Computed values

AgCu in P4/mmm; r²SCAN; volume per atom: 14.4 Å³/atom
Ag5GaAs in P4/mmm; OFR2; volume per atom: 18.0 Å³/atom
ordered Sn2CTe0.5Se0.5 in P-6m2; HSE; volume per atom: 20.0 Å³/atom
Pt5Au in P4/mmm; r²SCAN; volume per atom: 15.6 Å³/atom
Hg3ZnS2Te2 in P3m1, -1.2% biaxial strain in the (0001) plane; GGA-PBEsol; volume per atom: 27.8 Å³/atom
BeMgO2 in I-42d; GGA-PBEsol; volume per atom: 9.1 Å³/atom
cubic PbZrO3 in Pm-3m; GGA-PBEsol; volume per atom: 14.1 Å³/atom [measured: PbZrO3 (Pbam): volume = 14.25 Å³/atom (300 K, diffraction)]
ordered Al0.25Ga0.75P0.5As0.5 in Cm; r²SCAN; volume per atom: 21.5 Å³/atom
SnPt2MoTe8 in P2/m; rev-vdW-DF2; volume per atom: 26.9 Å³/atom
SrCu2S4 in I41/a; MACE-MPA-0 (machine-learned potential); volume per atom: 21.7 Å³/atom
Ge3STe2 in Cm; GGA-PBEsol; volume per atom: 23.9 Å³/atom
Cs5AuO2S in P4/mmm; MACE-MPA-0 (machine-learned potential); volume per atom: 38.0 Å³/atom
Cu3Au-type Mn3Ge, (111) biaxial strain, ε = +0.8%; PET-OMat-S (machine-learned potential); volume per atom: 12.4 Å³/atom
Sb4Te3 in R-3m; DFT-LDA; volume per atom: 30.8 Å³/atom
Ru3CoAl4 in Cmmm; GGA-PBEsol; volume per atom: 12.8 Å³/atom
WMo2S2Se4 in Cm, (001) biaxial strain, ε = -2.4%; rev-vdW-DF2; volume per atom: 19.1 Å³/atom